Calculated properties

When unstrained Te (P3221) is measured, the highest zone-centre phonon is 141 cm⁻¹ (Raman at room temperature). According to HSE06, Te (tellurium) (P3121) (+0.5% [0001] uniaxial strain) (remark: without LO-TO splitting) has a highest optical phonon frequency at Γ of 156 cm⁻¹. In experiments on SiC (3-layer polytype, F-43m), the highest zone-centre phonon is 795 cm⁻¹ (Raman). At the GFN1-xTB (tight binding) level, SiC (P42/mnm) (remark: without LO-TO splitting) shows a highest optical phonon frequency at Γ of 764 cm⁻¹. According to r2SCAN, Sn3NO4F3 (R3) (under 5 GPa) (remark: without LO-TO splitting) has a highest optical phonon frequency at Γ of 1370 cm⁻¹. According to r2SCAN, Cd3GeN (Pm-3m) (remark: without LO-TO splitting) has a highest optical phonon frequency at Γ of 393 cm⁻¹. According to HSE06, the V-W compound VW2 (I4/mmm) (+4.5% [001]/[110] shear strain) (remark: without LO-TO splitting) has a highest optical phonon frequency at Γ of 330 cm⁻¹. At the PBEsol level, Ba2SnO4 (barium orthostannate) (Pbam) (fixed Ba2PtO4 cell) (remark: without LO-TO splitting) shows a highest optical phonon frequency at Γ of 588 cm⁻¹. At the PBEsol level, EuP2O4I (P4/mmm) (remark: without LO-TO splitting) shows a highest optical phonon frequency at Γ of 497 cm⁻¹. According to rVV10, Ti3S3Se2Te (R3) (at 2 GPa) (remark: without LO-TO splitting) has a highest optical phonon frequency at Γ of 348 cm⁻¹.